DFT (PBEsol) gives B1 Ga5 P6 (space group No. 8) a volume of 18.4 Å³ per atom.
DFT (PBEsol) gives PbTi2SnO6 (space group P4/mmm) a volume of 11.9 Å³ per atom.
DFT (PBEsol) predicts that Mg5 Se6 Zn1 (space group No. 123) has a volume of 19.9 Å³ per atom.
DFT (PBEsol) gives Al1 O2 Se2 Ta1 (space group No. 65) a volume of 15.3 Å³ per atom.
PET-OMAD-S+D3(BJ) (machine-learned potential) gives zinc germanium nitride (space group No. 160) a volume of 11.3 Å³ per atom. When ZnGeN2 (Pna21) is measured, the volume is 11.40 Å³/atom (diffraction).
DFT (PBE) gives double perovskite Sr2ZnMoO6 (space group No. 87) a volume of 12.9 Å³ per atom. When it is measured, the volume is 12.46 Å³/atom (diffraction).
BLYP predicts that Ru3IrO8 (space group C2/m) (+0.75% biaxial strain in the (001) plane) has a volume of 11.2 Å³ per atom.
vdW-DF-C09 predicts that Cd1 Ni1 O4 (space group No. 38) (pressurized to 15 GPa) has a volume of 9.6 Å³ per atom.
DFT (PBE) gives MgZnNI (space group R3m) (at 4 GPa) a volume of 16.5 Å³ per atom.
DFT (PBE) gives KInSn2O6 (space group I-42m) (at 4 GPa) a volume of 12.8 Å³ per atom.
PBE+D3(BJ) predicts that tellurium trioxide (space group No. 167) has a volume of 12.3 Å³ per atom. Experiment gives it a volume of 11.35 Å³/atom (diffraction).
DFT (r2SCAN) gives delta-tungsten mononitride (ε_[1-100] = +3.6%, uniaxial) a volume of 10.4 Å³ per atom. Measurements on unstrained WN (P-6m2) find a volume of 10.23 Å³/atom (diffraction).
DFT (PBEsol) predicts that Nb2CN (space group R-3m) (-0.75% biaxial strain in the (10-10) plane) has a volume of 10.7 Å³ per atom.
DFT (PBEsol) gives Ge3 N8 Si2 Sn1 (space group No. 44) (under biaxial strain of -1% in the (001) plane) a volume of 9.8 Å³ per atom.
DFT (PBEsol) gives Cd1 Hg2 O6 Zn3 (space group No. 8) (under biaxial strain of +1.5% in the (100) plane) a volume of 14.3 Å³ per atom.
DFT (r2SCAN) predicts that Al1 B2 Ga1 N4 (space group No. 38) (ε_[001] = -1%, uniaxial) has a volume of 8.2 Å³ per atom.